At the DFT-PBEsol level, C2 Ga1 P1 Zr4 (space group P-6m2, hexagonal) shows a DOS within ~0.2 eV of EF of 0.426 states/eV per atom, a VRH shear modulus G of 98.12 GPa, a Hill Young's modulus EH of 242.8 GPa, an elastic modulus C11 of 278.4 GPa, an elastic modulus C12 of 87.53 GPa and an elastic modulus C13 of 98.80 GPa. According to r²SCAN+rVV10, Ta1 Te6 Zr2 (space group P-3m1, trigonal) has a DOS within ~0.2 eV of EF of 0.420 states/eV per atom. At the DFT (LDA) level, Be2Ta (space group P6/mmm) (on the lattice of Be2Zr) shows a DOS within ~0.2 eV of EF of 0.389 states/eV per atom and an average Fermi velocity of 4.919 10⁵ m/s. At the SCAN level, Si6 Ti2 W1 (space group C222, orthorhombic) shows a DOS within ~0.2 eV of EF of 0.263 states/eV per atom. According to DFT-PBEsol, Al3 Nb5 (space group Cmmm, orthorhombic) (at the lattice parameters of Nb5In3) has a DOS within ~0.2 eV of EF of 0.719 states/eV per atom. According to r²SCAN-L, Ge1 Ni2 (space group P-62m, hexagonal) has a DOS within ~0.2 eV of EF of 0.329 states/eV per atom. According to MS-PBEl, Y2RuAgC (space group P4/mmm) has a DOS within ~0.2 eV of EF of 0.459 states/eV per atom. At the DFT (r2SCAN) level, Ni1 P3 Si2 (space group Imm2, orthorhombic) shows a DOS within ~0.2 eV of EF of 0.217 states/eV per atom. At the DFT (LDA) level, Br3 Ga2 H2 I1 (space group P3m1, trigonal) shows a DOS within ~0.2 eV of EF of 0.432 states/eV per atom. According to TASK, Bi2 Cs1 In5 (space group P3m1, trigonal) (remark: doubtful) has a DOS within ~0.2 eV of EF of 0.438 states/eV per atom. At the DFT (LDA) level, ScRhPdCd (space group F-43m) shows a DOS within ~0.2 eV of EF of 0.540 states/eV per atom and an average Fermi velocity of 3.791 10⁵ m/s. According to MS2, N2 Nb4 S1 Sn1 (space group P-6m2, hexagonal) has a DOS within ~0.2 eV of EF of 0.708 states/eV per atom. At the SCAN level, Ca2 Cu1 Ga1 (space group Fm-3m, cubic) shows a DOS within ~0.2 eV of EF of 0.602 states/eV per atom and an average Fermi velocity of 6.590 10⁵ m/s. At the DFT (LDA) level, Bi2 Pd1 (space group Cmce, orthorhombic) shows a DOS within ~0.2 eV of EF of 0.473 states/eV per atom. At the optB88-vdW level, TiAuAg2 (space group I4/mmm) (on the lattice of ScAuAg2) shows a DOS within ~0.2 eV of EF of 1.068 states/eV per atom, an average Fermi velocity of 2.262 10⁵ m/s, a spin polarization near EF of 42.32 % and a largest on-site spin moment of 0.684 μB. At the hybrid DFT (HSE06) level, anti-CdI2-type Ti2O (uniaxial strain ∥ [1-100]: -1%) shows a DOS within ~0.2 eV of EF of 0.246 states/eV per atom, an average Fermi velocity of 5.360 10⁵ m/s, an E_strain of 1.069 meV atom⁻¹ and a uniaxial stress (+ tensile, − compressive) of -3.063 GPa. According to DFT-PBEsol, CaAl2Sb2 (space group R-3m) has a DOS within ~0.2 eV of EF of 0.061 states/eV per atom, a VRH shear modulus G of 26.55 GPa, a Hill Young's modulus EH of 67.30 GPa, an elastic modulus C11 of 93.61 GPa, an elastic modulus C12 of 29.41 GPa and an elastic modulus C13 of 30.66 GPa. According to DFT (LDA), La1 N1 O2 Y2 (space group P-3m1, trigonal) (at the lattice parameters of LaSc2NO2) has a DOS within ~0.2 eV of EF of 0.222 states/eV per atom. At the hybrid DFT (HSE06) level, SrNb2Pt2 (space group I4/mmm) shows a DOS within ~0.2 eV of EF of 0.770 states/eV per atom. At the DFT (r2SCAN) level, Ni1 Pd1 Sn4 (space group P4/mmm, tetragonal) (at the lattice parameters of PdAuSn4) shows a DOS within ~0.2 eV of EF of 0.484 states/eV per atom, a polarization-averaged intraband plasma energy of 5.923 eV, a bare in-plane plasma frequency ωp,ab of 6.193 eV, an unscreened plasma frequency along c of 5.342 eV, a ρ × λ (directional average) of 12.22 10⁻¹⁶ Ω m² and a basal-plane resistivity scaling figure of merit (ρ0λ) of 11.20 10⁻¹⁶ Ω m². According to SCAN, Ga1 Hf1 Rh1 Ru1 (space group F-43m, cubic) (+1.5% isotropic strain within the (001) plane) has a DOS within ~0.2 eV of EF of 0.089 states/eV per atom, an E_strain of 8.754 meV atom⁻¹ and a mean in-plane stress (negative in compression) of 6.133 GPa. According to DFT (r2SCAN), Mo5 W1 (space group Cmmm, orthorhombic) has a DOS within ~0.2 eV of EF of 0.538 states/eV per atom. According to optPBE-vdW, Hf2Ti3Mn (space group R-3m) has a DOS within ~0.2 eV of EF of 1.377 states/eV per atom. According to hybrid DFT (HSE06), Ag1 Au1 Cu1 (space group I4mm, tetragonal) has a DOS within ~0.2 eV of EF of 0.201 states/eV per atom and an average Fermi velocity of 13.38 10⁵ m/s. At the hybrid DFT (HSE06) level, Ba1 Ca3 Zn2 (space group P4mm, tetragonal) (remark: doubtful) shows a DOS within ~0.2 eV of EF of 0.831 states/eV per atom. At the DFT-PBEsol level, YTiPO (space group P4/nmm) shows a DOS within ~0.2 eV of EF of 0.438 states/eV per atom, a VRH shear modulus G of 47.14 GPa, a Hill Young's modulus EH of 122.0 GPa, an elastic modulus C11 of 170.2 GPa, an elastic modulus C12 of 88.34 GPa and an elastic modulus C13 of 60.16 GPa. At the DFT-PBEsol level, Al1 C2 Ge1 Ti4 (space group P-6m2, hexagonal) shows a DOS within ~0.2 eV of EF of 0.384 states/eV per atom, a VRH shear modulus G of 119.8 GPa, a Hill Young's modulus EH of 286.1 GPa, an elastic modulus C11 of 315.0 GPa, an elastic modulus C12 of 76.15 GPa and an elastic modulus C13 of 80.92 GPa. Measurements on SrRuO3 (Pnma) find an ordered moment of 1.4 μB (for Ru, at a low temperature, by neutron diffraction, on a powder). At the DFT (LDA) level, SrRuO3 (space group I4/mcm) (+1% biaxial strain in the (110) plane, other dimensions held) shows a DOS within ~0.2 eV of EF of 0.673 states/eV per atom, a spin polarization near EF of -9.61 % and a largest on-site spin moment of 0.964 μB. According to DFT-PBEsol, Hf2 Si1 (space group I4/mcm, tetragonal) (uniaxial strain ∥ [110]: -2%) has a DOS within ~0.2 eV of EF of 0.433 states/eV per atom, an E_strain of 5.533 meV atom⁻¹ and a uniaxial stress (+ tensile, − compressive) of -4.857 GPa. At the hybrid DFT (HSE06) level, Au4 Zn3 (space group I4/mmm, tetragonal) shows a DOS within ~0.2 eV of EF of 0.243 states/eV per atom. At the DFT (LDA) level, Ba2 Cu1 Mo1 N1 (space group P4/mmm, tetragonal) shows a DOS within ~0.2 eV of EF of 0.857 states/eV per atom and a spin polarization near EF of -40.12 %. At the WC level, Ga1 Ge1 Sb1 (space group P-3m1, trigonal) shows a DOS within ~0.2 eV of EF of 0.079 states/eV per atom.